First-principles data

According to DD-r2SCANH+SOC, scandium(III) sulfide in No. 148 has a calculated band gap Eg of 2.65 eV. As measured, Sc2S3 (Fddd) has a band gap of 2.53 eV (powder, diffuse reflection spectroscopy).

According to r2SCAN, Ga3NPSb in No. 156 (+1.5% shear strain between [0001] and [11-20]) (remark: without LO-TO splitting) has a maximum zone-center phonon frequency (no LO-TO splitting) of 579 cm-1.

At the LDA level, ZnGeTe2 in No. 156 shows a hole conductivity effective mass (directional harmonic mean) of 0.465 m_e.

According to HSE06, wakefieldite (yttrium orthovanadate) has a calculated band gap Eg of 4.45 eV. When YVO4 (I41/amd) is measured, the band gap is 3.7 eV (host lattice of activated phosphor).

At the AK13 level, CdSnSiO5 in C2/c (-2.4% uniaxial strain along [001]) shows an average high-frequency dielectric constant of 3.233 and a directionally averaged long-wavelength refractive index of 1.798.

According to LDA, silver tungsten selenide (Ag2WSe4) in No. 121 (remark: without LO-TO splitting) has a maximum zone-center phonon frequency (no LO-TO splitting) of 289 cm-1.

At the r2SCAN level, gold tin antimonide (Au2SnSb) in No. 166 (-0.75% biaxial strain in the (11-20) plane) shows a N(E) within ~0.2 eV of EF of 0.447 states/eV per atom, an average band velocity magnitude at EF of 10.46 10⁵ m/s, a total energy per atom referenced to zero strain of 0.785 meV per atom and a mean biaxial stress (tension positive) of -0.800 GPa.

At the PBEsol level, SnGe3C2 in No. 8 (at 2 GPa) shows an average volume per atom of 16.0 A^3/atom.

According to PBEsol, niobium ruthenium silicide (NbRuSi) in No. 129 has a min. optical phonon freq. at Γ (imag. as negative) of 140.6 cm-1, a phonon-limited basal-plane resistivity at room temperature of 27.40 μΩ·cm, a c-axis resistivity due to electron-phonon scattering at room temperature of 77.10 μΩ·cm, an electron-phonon coupling strength λ of 0.553 and an average distance an electron travels between collisions at room temperature of 3.407 nm.

According to r2SCAN+D3(BJ), LiSeO3F in No. 12 (remark: doubtful) has a hole conductivity effective mass (directional harmonic mean) of 6.388 m_e.

At the r2SCAN+rVV10 level, Sn2CuIn in P4/mmm shows an average volume per atom of 22.3 A^3/atom.

At the HSE06 level, K2BeGeTe4 in I-4 (+2% biaxial strain in the (001) plane) shows a calculated minimum direct band gap of 2.055 eV.

At the PBEsol level, the Mo-Co compound MoCo5 in No. 65 shows a longitudinal sound velocity vl (polycrystalline) of 6.459 km s⁻¹, an aggregate shear-wave velocity VS of 3.588 km s⁻¹ and a Debye temperature ΘD from the average sound velocity of 536.6 K.

At the r2SCAN level, potassium vanadium chloride (KVCl3) in No. 194 (remark: not the ground state) shows an average volume per atom of 25.5 A^3/atom.

According to SevenNet-l3i5 (machine-learned potential), zinc niobium fluoride (ZnNbF6) in No. 149 (at 5 GPa) has a min. optical phonon freq. at Γ (imag. as negative) of 83.01 cm-1.

According to SCAN+rVV10, NaLiIn2O4 in I-4 has an average volume per atom of 14.1 A^3/atom.

According to r2SCAN, Na2TaBiO6 in R3 has an average volume per atom of 12.4 A^3/atom.

At the PBEsol level, the Ti-Pt-Ni-Al compound TiPtNiAl in No. 216 shows a compression modulus of 193 GPa.

According to PBEsol, the Y-Ru-Al compound YRuAl2 in No. 63 (remark: without LO-TO splitting) has a maximum zone-center phonon frequency (no LO-TO splitting) of 323 cm-1.

At the HSE06 level, cadmium orthogermanate in No. 121 shows a formation energy per atom of -1.39 eV/atom.

According to PBEsol, BaIn2TeSe3 in No. 5 (-1% biaxial strain in the (100) plane) has a min. optical phonon freq. at Γ (imag. as negative) of 28.96 cm-1, an average high-frequency dielectric constant of 7.600 and a directionally averaged long-wavelength refractive index of 2.757.

According to MACE-MPA-0 (machine-learned potential), strontium gold germanide (Sr2Au3Ge) in No. 166 (-0.75% biaxial strain in the (0001) plane) (remark: without LO-TO splitting) has a maximum zone-center phonon frequency (no LO-TO splitting) of 124 cm-1.

At the PBEsol level, yttrium platinum telluride (Y2PtTe) in No. 160 shows a (ρλ)_avg over directions of 49.55 10⁻¹⁶ Ω m², an ab-plane ρ × λ of 45.74 10⁻¹⁶ Ω m², a ρ0λ along c of 59.45 10⁻¹⁶ Ω m², a polycrystalline Poisson's ratio ν (Hill average) of 0.303, a longitudinal sound velocity vl (polycrystalline) of 3.872 km s⁻¹ and an aggregate shear-wave velocity VS of 2.059 km s⁻¹.

At the PBEsol level, Cs2HgSiSe4 in No. 121 (remark: doubtful) shows a CBM effective mass of 0.31 m_e.

According to evGW0@r2SCAN, Sr2SnO3Se in Ama2 has a calculated minimum direct band gap of 4.205 eV.

At the vdW-DF-cx level, Zr3Ir2In3 in P-62m (remark: doubtful: it includes the strain energy of another functional's geometry) shows a formation energy per atom of -0.64 eV/atom.

According to vdW-DF-cx, the Y-Cu-Al compound YCuAl2 in No. 63 (remark: doubtful: it includes the strain energy of another functional's geometry) has a formation energy per atom of -0.47 eV/atom.

According to HSE06+D3(BJ), zirconium titanium vanadium sulfide (ZrTiV2S8) in No. 12 has a total magnetic moment per atom of 0.17 μB per atom.

At the PBEsol level, lanthanum tin selenide (La2SnSe4) in No. 12 shows an aggregate shear-wave velocity VS of 1.730 km s⁻¹ and a Debye temperature ΘD from the average sound velocity of 182.5 K.

According to PET-OMat-S (machine-learned potential), the V-Ta-Nb compound VTaNb in No. 107 has an average volume per atom of 16.7 A^3/atom.

At the PBEsol level, Ge7Si3 in Imm2 shows an aggregate shear-wave velocity VS of 3.462 km s⁻¹ and a Debye temperature ΘD from the average sound velocity of 407.5 K.

According to r2SCAN, CsInCdBr6 in P312 (remark: without LO-TO splitting) has a maximum zone-center phonon frequency (no LO-TO splitting) of 186 cm-1.